DFT results

PBE run on NbTi3O8 (space group C2/m), (001)-plane biaxial strain: -1.2% finished: cell volume per atom = 10.9 A^3/atom
bond-order (force field) run on Cd2SeTe (space group P3m1), (0001)-plane biaxial strain: +1.5% finished: cell volume per atom = 31.2 A^3/atom
PBEsol run on HfZr2NbO8 (space group I-4) finished: cell volume per atom = 10.9 A^3/atom
PBE run on Ga3PAs2 (space group Imm2) finished: cell volume per atom = 23.0 A^3/atom
PBEsol run on NdAuOS (space group P4/nmm) finished: cell volume per atom = 16.9 A^3/atom
rev-vdW-DF2 run on RuO4 (space group C2/c), (100)-plane biaxial strain: -1.5% finished: cell volume per atom = 15.0 A^3/atom
PET-MAD-S 1.6 (machine-learned potential) run on CaY (space group Pm-3m), -1% uniaxial strain along [110] finished: cell volume per atom = 36.4 A^3/atom
MACE-MPA-0 (machine-learned potential) run on Ga3AlB2N6 (space group Cm) finished: cell volume per atom = 9.5 A^3/atom
MACE-MPA-0 (machine-learned potential) run on ZnSnO3 (space group C2/m) finished: cell volume per atom = 12.8 A^3/atom
rigid-ion Morse (force field) run on MgZnO2 (space group P3m1), P3m1 order with 17% unlike pairs finished: cell volume per atom = 11.8 A^3/atom
PBE run on FeCo7 (space group Fmmm), (010)-plane biaxial strain: -3% finished: cell volume per atom = 10.8 A^3/atom
PBEsol run on ScAlO3 (space group R3c) finished: cell volume per atom = 9.7 A^3/atom [measured: ScAlO3 (Pnma): volume 9.30 Å³/atom (diffraction)]